Computed values

Crystal & Symmetry & Case & observed & Method & Remark & Result \\
\hline
gallium monoarsenide (GaAs) & - & - & density 5307 kg/m³ (cubic, single crystal), a = 5.653 Å (zincblende, 300 K) & DFT (r2SCAN) & - & D$_{calc}$ 5.278 g/cm3; average distance from each atom to its closest neighbor 2.454 angstrom; unit cell dimension a 5.667 angstrom; As-site bond length averaged over the 4 nearest neighbours 2.454 angstrom \\
orthorhombic Cr$_{3}$Fe$_{3}$Ge$_{2}$ & Amm2 & - & - & DFT-PBEsol & - & magnetization M 0.77 μB/atom \\
trigonal CdHgZnS$_{3}$ & P3m1 & ε$_{biax}$ = -3.6% in the (0001) plane, all other strains zero & - & SevenNet-0 (machine-learned potential) & - & E$_{strained}$ − E$_{unstrained}$ 26.35 meV per atom; average in-plane normal stress (+ tensile, − compressive) -5.184 GPa \\
monoclinic Co$_{3}$In$_{2}$Bi$_{2}$ & C2/m & - & - & DFT-PBEsol & - & magnetization M 0.16 μB/atom \\
cubic rubidium trifluorocadmate (RbCdF$_{3}$) & Pm-3m & - & - & DFT-PBE & - & electron effective mass 0.43 m₀ \\
Na2Si2O5 & I41/a & - & - & DFT-PBEsol & - & hole effective mass (harmonic mean over directions) 5.687 m₀ \\
rhombohedral dicesium oxide (Cs$_{2}$O) & R-3m & - & band gap 2.0 eV & HSE06@PBE & - & computed VBM–CBM gap 1.81 eV \\
magnetite (triiron tetraoxide) & - & - & volume 10.56 Å³/atom (diffraction) & DFT (r2SCAN) & not the ground state & atomic volume 10.8 Å³ per atom \\
tetragonal TiNiSi$_{2}$ & P4/mmm & +2.4% uniaxial deformation along [001] & - & DFT (LDA) & - & density of states within about 0.2 eV of the Fermi energy 0.491 states/eV per atom; mean Fermi velocity ⟨v$_{F}$⟩ 4.183 10⁵ m/s; E$_{strained}$ − E$_{unstrained}$ 4.605 meV per atom; stress along the uniaxial loading direction (positive for tension) 5.060 GPa \\
rhombohedral ordered AlP$_{0.75}$As$_{0.25}$ & R3m & under +3% shear between [0001] and [11-20] & - & PBE+D3(BJ) & - & electron effective mass 0.33 m₀ \\
rhombohedral NaAgCl$_{2}$ & R-3m & - & - & HSE06@PBE & - & computed VBM–CBM gap 4.05 eV \\
tetragonal lead metastannate (PbSnO$_{3}$) & P4mm & at the lattice parameters of PbTiO$_{3}$ & - & DFT-PBE & doubtful: it relaxed to a cell whose proportions differ from the given one's by over 8% & lowest zone-center optical phonon frequency (negative if imaginary) 65.89 cm^-1 \\
rhombohedral Ge$_{7}$C & R3 & - & - & DFT (LDA) & - & atomic volume 17.8 Å³ per atom \\
orthorhombic germanium(II) selenide & - & -1.5% uniaxial deformation along [001] & - & rev-vdW-DF2 & - & hole effective mass (harmonic mean over directions) 0.300 m₀ \\
Sn6S5Se & P-3m1 & - & - & DFT-PBEsol & - & bulk modulus B$_{0}$ 61 GPa \\
trigonal VSnS$_{4}$ & P-3m1 & +0.5% uniaxial deformation along [1-100] & - & PBE+D3(BJ) & - & unit cell dimension a 3.488 angstrom; unit cell dimension c 11.22 angstrom; D$_{calc}$ 4.196 g/cm3; average distance from each atom to its closest neighbor 2.471 angstrom; minimum first-shell distance around V 2.411 angstrom; largest V–ligand distance in the first coordination shell 2.417 angstrom \\
tetragonal Cs$_{2}$AuTlI$_{6}$ & P4/mmm & under an applied pressure of 2 GPa & - & DFT (LDA) & - & atomic volume 37.0 Å³ per atom \\
21R-carborundum & - & - & band gap 2.86 eV (21R, exciton energy gap, at 4.2 or 6 K) & MS2 & - & computed VBM–CBM gap 2.16 eV \\
monoclinic Sc$_{2}$Al$_{3}$B$_{3}$N$_{8}$ & Pm & under an applied pressure of 2 GPa & - & DFT (r2SCAN) & - & electron effective mass 1.49 m₀ \\
Ga2Al4As3Sb3 & Cm & - & - & PET-OMAD-S (machine-learned potential) & without LO-TO splitting & ω$_{max}$(Γ) 353 cm^-1 \\
rock-salt lithium bromide & Fm-3m & - & band gap 7.95 eV (NaCl structure) & GW (G0W0@PBE) & - & computed smallest direct gap 7.131 eV \\
orthorhombic Mn$_{2}$FeCo & Pmmm & ε$_{biax}$ = +1.5% in the (001) plane, all other strains zero & - & DFT (LDA) & doubtful & density of states within about 0.2 eV of the Fermi energy 1.425 states/eV per atom \\
LuScSi2O7 & C2/c & C2 order with 33% unlike pairs & - & DFT-PBEsol & - & electron effective mass 2.64 m₀ \\
monoclinic PtPdGeSi & P2$_{1}$/m & - & - & DFT-PBEsol & - & formation energy per atom -0.60 eV per atom \\